At the r²SCAN level, Ti_Sc (site 2 of 4) in ordered YSc₂.₅In₀.₅N₄ (space group C222) (10% Ti-doped) shows a lattice constant a of 6.546 Å, a lattice constant b of 9.179 Å, a lattice constant c of 6.552 Å, a mean distance from the doped site to its 6 nearest neighbours of 2.202 Å and a change in volume per atom of -1.292 %.
According to PBE, TiWN (space group P31m) has a lattice constant a of 5.139 Å and a lattice constant c of 4.807 Å.
In the lab, TaNO (P21/c) shows a = 4.967, b = 5.035, c = 5.183 Å (baddeleyite (monoclinic), 300 K, powder XRD, on the paper's own axes). According to PBE, baddeleyite-type TaNO has a lattice constant a of 4.998 Å, a lattice constant b of 5.057 Å, a lattice constant c of 5.217 Å, a density of 10.78 g/cm³, a mean distance to the nearest neighbour of 2.031 Å and a β of the conventional cell of 99.67 °.
At the r²SCAN level, Hg substituting for Ga in GaF3 (space group R-3c) (1 in 8) shows a lattice constant a of 4.950 Å, a lattice constant c of 13.42 Å, a mean distance from the doped site to its 6 nearest neighbours of 2.146 Å and a change in volume per atom of 3.014 %.
According to PBEsol, La_Sr (site 2 of 3) in Sr₃ZrTiRuO₉ (space group P3m1) (11.1% La-doped) has a lattice constant a of 5.610 Å, a lattice constant c of 6.895 Å and a change in volume per atom of 0.064 %.
At the PBEsol level, NiFe (space group R-3m) shows a lattice constant a of 2.471 Å and a lattice constant c of 12.21 Å.
According to PBE, Se_S in aluminium sulphide (Al₂S₃) (space group R-3c) (1 out of 18) has a lattice constant a of 6.101 Å, a lattice constant c of 16.52 Å, a mean distance from the doped site to its 4 nearest neighbours of 2.522 Å and a change in volume per atom of 1.042 %.
At the PBE+D3(BJ) level, ordered W₀.₅Mo₀.₅S₂ (space group R3m) shows a lattice constant a of 3.155 Å and a lattice constant c of 36.07 Å.
At the r²SCAN level, W substituting for Ta (next to 3 Ag, 3 Cu and 6 Ta) in Ta2AgCu3 (space group P3m1) (25% W) shows a lattice constant a of 2.757 Å, a lattice constant c of 13.52 Å, a mean distance from the doped site to its 12 nearest neighbours of 2.797 Å and a change in volume per atom of -1.554 %.
As measured, TiO2 (rutile, P42/mnm) has a density of 4.25 g/cm³. At the r²SCAN level, titanium(IV) oxide (TiO₂) (space group P6₂22) shows a lattice constant a of 5.720 Å, a lattice constant c of 6.286 Å, a density of 2.234 g/cm³, a mean distance to the nearest neighbour of 1.812 Å and a mean distance from Ti to its 4 nearest neighbours of 1.812 Å.
At the r²SCAN level, Te_P in Al₃NPAs (space group P3m1) (1 out of 4) shows a lattice constant a of 3.711 Å, a lattice constant c of 9.161 Å, a mean distance from the doped site to its 4 nearest neighbours of 2.603 Å and a change in volume per atom of 3.658 %.
According to PBEsol, As_Ge (next to 1 Si and 3 Sn) in Sn₂SiGe₃ (space group P3m1) (1 out of 12) has a lattice constant a of 4.195 Å, a lattice constant c of 10.31 Å, a mean distance from the doped site to its 4 nearest neighbours of 2.607 Å and a change in volume per atom of 0.578 %.
At the r²SCAN level, ReGe₂ (space group C2/m) shows a lattice constant a of 9.049 Å, a lattice constant b of 3.205 Å, a lattice constant c of 7.528 Å, a density of 11.40 g/cm³, a mean distance to the nearest neighbour of 2.544 Å and a β of the conventional cell of 117.8 °.
According to PBEsol, Al_Si in GeSiN₂O (space group P2₁) (1 out of 6) has a lattice constant a of 5.410 Å, a lattice constant b of 5.029 Å, a lattice constant c of 5.434 Å, a mean distance from the doped site to its 4 nearest neighbours of 1.819 Å and a change in volume per atom of 2.248 %.
Measurements on AuCuSn2 (P-3m1) find a = 4.26, c = 5.269 Å (single crystal, X-ray diffraction). According to PBEsol, AuCuSn₂ (space group P-3m1) has a lattice constant a of 4.231 Å, a lattice constant c of 5.234 Å, a density of 10.19 g/cm³, a mean distance to the nearest neighbour of 2.667 Å and a shortest distance between two atoms of 2.617 Å.
According to PBE+D3(BJ), ZrSnS2Se2 (space group P3m1) has a lattice constant a of 3.706 Å and a lattice constant c of 11.88 Å.